Computed values

K2GeF6 (P-3m1) by DFT (PBEsol) => calculated E<sub>g</sub>^dir 6.046 eV
trigonal Ga<sub>2</sub>BP<sub>3</sub> (P3m1) by DFT-LDA => calculated E<sub>g</sub>^dir 0.928 eV
orthorhombic ordered CdS<sub>0.125</sub>Se<sub>0.125</sub>Te<sub>0.75</sub> (Pmm2), under biaxial strain of -1% in the (100) plane by HSE06@PBE => calculated E<sub>g</sub>^dir 1.228 eV
tetragonal NaAgO (I4/mmm), [001] axis strained uniaxially by -2% by optB88-vdW => calculated E<sub>g</sub>^dir 1.401 eV
InGaAs2 (P3m1), -1.6% biaxial strain in the (0001) plane by PBE0 => calculated E<sub>g</sub>^dir 1.048 eV [expt.: unstrained Ga0.5In0.5As (alloy, F-43m): band gap 0.75 eV]
2H-CuInO2 (P63/mmc), -2% biaxial strain in the (0001) plane by r2SCAN+rVV10 => calculated E<sub>g</sub>^dir 1.214 eV
orthorhombic Hg<sub>2</sub>MgSTe<sub>2</sub> (Imm2), [100] axis strained uniaxially by +1% by HSE03 => calculated E<sub>g</sub>^dir 0.573 eV
HfSi2N4 (Pm), at 10 GPa by GFN1-xTB (tight binding) => calculated E<sub>g</sub>^dir 1.242 eV
trigonal ordered MoS<sub>0.5</sub>Te<sub>1.5</sub> (P3m1), under biaxial strain of -2% in the (0001) plane by HSE06 hybrid DFT => calculated E<sub>g</sub>^dir 1.174 eV
cubic Na<sub>2</sub>WO<sub>4</sub> (sodium wolframate) (Fd-3m), [111] axis strained uniaxially by -4.5% by r2SCAN0 => calculated E<sub>g</sub>^dir 7.886 eV
orthorhombic W<sub>2</sub>TeO<sub>9</sub> (Cmmm), shear strain of +3% between the [100] and [001] directions by HSE06@PBE => calculated E<sub>g</sub>^dir 3.066 eV
ZrSiO4 (Cmmm) by GW (G0W0 from PBE) => calculated E<sub>g</sub>^dir 3.208 eV
orthorhombic Cd<sub>3</sub>SeTe<sub>2</sub> (Imm2), under 8 GPa by PBEsol0 => calculated E<sub>g</sub>^dir 2.379 eV
Sb<sub>2</sub>Se<sub>3</sub> (diantimony triselenide), 2D form, +2% in-plane biaxial strain by DFT (PBE) => calculated E<sub>g</sub>^dir 0.802 eV
ZnZrI6 (R3), +1.5% shear strain between [11-20] and [1-100] by PBE+D3(BJ) => calculated E<sub>g</sub>^dir 1.440 eV
orthorhombic ordered Sn<sub>0.5</sub>Si<sub>0.5</sub>O<sub>2</sub> (Cmmm) by PBE0 => calculated E<sub>g</sub>^dir 4.777 eV
barium monoferrite (BaFe<sub>2</sub>S<sub>4</sub>), under biaxial strain of +2.4% in the (001) plane by r2SCAN meta-GGA => calculated E<sub>g</sub>^dir 1.556 eV
W2Mo2SSe7 (Cm), +1.5% biaxial strain in the (100) plane by DFT (PBEsol) => calculated E<sub>g</sub>^dir 1.284 eV
monoclinic Ga<sub>2</sub>AlN<sub>3</sub> (Cc) by PBE0@PBE => calculated E<sub>g</sub>^dir 4.242 eV [expt.: Ga2AlN3 (alloy, P63mc): band gap 4.09 eV (film, photoluminescence peak)]
hexagonal GaBNP (P-6m2), [11-20] axis strained uniaxially by +0.8% by HSE06@PBE => calculated E<sub>g</sub>^dir 0.861 eV
TaNbO5 (P2/m), +1.5% biaxial strain in the (001) plane by DFT (PBE) => calculated E<sub>g</sub>^dir 2.615 eV
tetragonal ordered Hg<sub>0.5</sub>Cd<sub>0.5</sub>S<sub>0.5</sub>Te<sub>0.5</sub> (P-4m2), lattice parameters set to HgZnSTe values by HSE06 hybrid DFT => calculated E<sub>g</sub>^dir 0.671 eV
Cs2SnI6 (Fm-3m), +2% uniaxial strain along [111], other dimensions held by GLLB-SC => calculated E<sub>g</sub>^dir 1.082 eV
2H-copper scandium oxide (P6<sub>3</sub>/mmc), under biaxial strain of -1% in the (0001) plane by DFT (PBE) => calculated E<sub>g</sub>^dir 2.358 eV [expt.: unstrained CuScO2 (3-layer polytype, R-3m): optical gap 3.88 eV (powder, UV-vis absorption spectra)]
6R-plumbous iodide (R-3m) by r2SCAN+rVV10 => calculated E<sub>g</sub>^dir 2.603 eV [expt.: PbI2 (P-3m1): band gap 2.32 eV (298 K, direct)]
monoclinic ordered WS<sub>1.25</sub>Se<sub>0.75</sub> (Pm), under biaxial strain of +3% in the (001) plane by GW (G0W0 from PBE) => calculated E<sub>g</sub>^dir 1.591 eV
In2GaAl3N6 (Cm), -1.6% uniaxial strain along [010] by PBE0@PBE => calculated E<sub>g</sub>^dir 3.274 eV
rhombohedral AgBiO<sub>2</sub> (R-3m) by DFT (PBE) => calculated E<sub>g</sub>^dir 2.037 eV
trigonal ordered Cd<sub>0.25</sub>Hg<sub>0.25</sub>Zn<sub>0.5</sub>Se (P3m1), +2% (11-20) biaxial strain, out-of-plane dimension fixed by RPBE (remark: doubtful: the gap is so narrow that the bands may be crossed or inverted) => calculated E<sub>g</sub>^dir 0.112 eV
α-CsReO4 (I41/amd) by HSE06@PBE => calculated E<sub>g</sub>^dir 5.852 eV
orthorhombic Cu<sub>3</sub>VSe<sub>2</sub>S<sub>2</sub> (Cmm2), under biaxial strain of -2.4% in the (010) plane by DFT (PBEsol) => calculated E<sub>g</sub>^dir 1.277 eV
tetragonal Tl<sub>2</sub>SrGeI<sub>6</sub> (P4/mmm), under 1.5 GPa by HSEsol => calculated E<sub>g</sub>^dir 1.751 eV